Simulation summary

* luberoite (Pt5Se4): optB88-vdW theoretical bandgap energy 0.00 eV
* Ir-Cu compound IrCu3 (No. 139), cell parameters taken from NiCu3: DFT-PBEsol mean density of states in a window of roughly ±0.2 eV centred on EF 0.724 states/eV per atom, ⟨vF⟩ 2.529 10⁵ m/s, polarization-averaged intraband plasma energy 3.688 eV, intraband plasma frequency ωp (E ∥ ab) 4.077 eV, intraband plasma energy for polarisation parallel to the c axis 2.753 eV, orientation-averaged ρλ product 12.57 10⁻¹⁶ Ω m²
* ordered W0.75Mo0.25S2 (No. 44), -2% (010) biaxial strain: PBE+D3(BJ) hole conductivity effective mass (directional harmonic mean) 0.751 mₑ, energy relative to the unstrained structure 13.35 meV/atom, average in-plane stress (tensile positive) -6.378 GPa
* Hg3Sb2P4 (No. 215): DFT-PBE (remark: doubtful) mean density of states in a window of roughly ±0.2 eV centred on EF 0.147 states/eV per atom
* ordered Sr0.5Ca0.5TiO3 (No. 225): DFT-PBEsol lattice parameter a 7.742 angstrom, mass density 4.573 g/cm3, average nearest-neighbor distance 2.096 angstrom
* niobium carbide (NbC) (No. 216): DFT-PBEsol C44 75.08 GPa, Hill-averaged Poisson ratio 0.357, polycrystalline P-wave velocity 7.025 km/s, shear sound speed (polycrystalline) 3.313 km/s, θD from the mean sound velocity 462.6 K; vs experiment: NbC (NaCl type, Fm-3m): Debye temperature 761 K (calorimetric); NbC (fcc, Fm-3m): Poisson's ratio 0.21
* CsCl-type AgLi (Pm-3m): DFT-PBEsol mean density of states in a window of roughly ±0.2 eV centred on EF 0.291 states/eV per atom, Hill shear modulus 18.60 GPa, isotropic Young's modulus in the Voigt–Reuss–Hill (VRH) scheme 50.00 GPa, C11 61.26 GPa, C12 49.57 GPa, C44 38.27 GPa
* titanium nitride (TiN): PET-MAD-S 1.6 (machine-learned potential) volume per atom 9.5 Å³ per atom; vs experiment: volume 9.51 Å³/atom (diffraction)
* hafnium oxide (Hf8O13) (No. 148), -0.8% (10-10) biaxial strain: DFT-PBE energy relative to the unstrained structure 1.385 meV/atom, average in-plane stress (tensile positive) -1.796 GPa
* Ti2NbGe6 (C222): DFT-PBE mean density of states in a window of roughly ±0.2 eV centred on EF 0.352 states/eV per atom
* Pb3S2Se (I4/mmm): DFT-PBE lattice parameter a 4.302 angstrom, cell length c 18.23 angstrom, mass density 7.528 g/cm3, average nearest-neighbor distance 2.995 angstrom, shortest Se nearest-neighbour distance 3.042 angstrom, longest Se–X distance (X = first-shell neighbor) 3.100 angstrom
* Ti3CN2 (P-3m1), +1.5% biaxial strain in the (11-20) plane, other dimensions held: DFT-PBE energy relative to the unstrained structure 8.548 meV/atom, average in-plane stress (tensile positive) 9.146 GPa
* ordered GaP0.5Sb0.5 (No. 115), 17% unlike-species pairs, P-4m2 ordering: SevenNet-0 (machine-learned potential) volume per atom 24.8 Å³ per atom
* tantalum sulfide (TaS2), sheet: optB88-vdW mean density of states in a window of roughly ±0.2 eV centred on EF 0.523 states/eV per atom, mean 2D Young's modulus 94.90 N/m
* Co2Si (Pnma), spins ferromagnetic: DFT (LDA) net magnetic moment μ 0.23 Bohr magnetons per atom
* Mn-Fe-Ni compound MnFe2Ni9 (No. 123): DFT-PBE volume per atom 11.2 Å³ per atom
* TaAs2 (I4/mmm): PBE+D3(BJ) mean density of states in a window of roughly ±0.2 eV centred on EF 0.436 states/eV per atom, ⟨vF⟩ 9.005 10⁵ m/s
* ordered In0.25Ga0.75Se0.75S0.25 (No. 156), +2.4% biaxial (0001) strain at constant perpendicular cell length: PBE+D3(BJ) theoretical Eg (direct) 0.390 eV
* ordered Sc0.25Ga0.25Al0.5N (No. 8), under 2.5 GPa: DFT-PBE hole conductivity effective mass (directional harmonic mean) 2.191 mₑ
* chalcopyrite AlAgSe2: HSE06@PBE theoretical Eg (direct) 2.108 eV; vs experiment: band gap 2.55 eV (chalcopyrite)
* B2 FeCo: RPBE net magnetic moment μ 2.32 Bohr magnetons per atom; vs experiment: saturation moment per atom 2.35 μB (CsCl type (B2), atomically ordered)
* ordered Cd0.5Zn0.5S (No. 115): DFT-r2SCAN heat of formation -0.89 eV per atom
* magnesium cadmium zinc oxide (Mg3CdZn2O6) (No. 156): MACE-MPA-0+D3(BJ) (machine-learned potential) minimum optical phonon frequency ω_min at the Γ point (imaginary modes negative) 41.34 cm-1
* yttrium scandium aluminum nitride (YSc3Al2N6) (No. 156), 8% unlike-species pairs, P3m1 ordering: DFT-r2SCAN total energy with respect to the P3m1 configuration with 17% unlike-atom pairs 2.371 meV/atom
* hafnium tin oxide (HfSnO4) (No. 31), under 20 GPa: SCAN hole conductivity effective mass (directional harmonic mean) 2.204 mₑ
* tantalum tungsten nitride (TaW2N3) (No. 38): MACE-MPA-0 (machine-learned potential) compression modulus 464 GPa
* hafnium tungsten vanadium oxide (Hf2WVO8) (No. 65), +2% biaxial (100) strain at constant perpendicular cell length: DFT-r2SCAN mean density of states in a window of roughly ±0.4 eV centred on EF 0.311 states/eV per atom, electron spin polarization in an energy window around EF 69.22 %, highest spin magnetic moment among all atomic sites 2.012 Bohr magnetons, energy relative to the unstrained structure 15.22 meV/atom, average in-plane stress (tensile positive) 9.819 GPa
* Ta-Ru-Ag compound TaRu2Ag (No. 225), under 20 GPa: DFT-PBEsol volume per atom 14.1 Å³ per atom
* ordered Mg0.375Zn0.625O (No. 6), +2% axial strain in the [001] direction: rigid-ion Morse (force field) energy relative to the unstrained structure 1.548 meV/atom, σ_uniaxial (tensile > 0) 2.142 GPa
* Ga5InP3As3 (No. 6), -4.5% axial strain in the [100] direction: DFT-PBEsol volume per atom 21.7 Å³ per atom
* Ga2AlP3 (Imm2): GFN1-xTB (tight binding) volume per atom 22.1 Å³ per atom
* 2H-GaP: PW91 electron band mass 0.18 mₑ; vs experiment: GaP (zincblende, F-43m): electron mass 0.35 m_e (X minimum)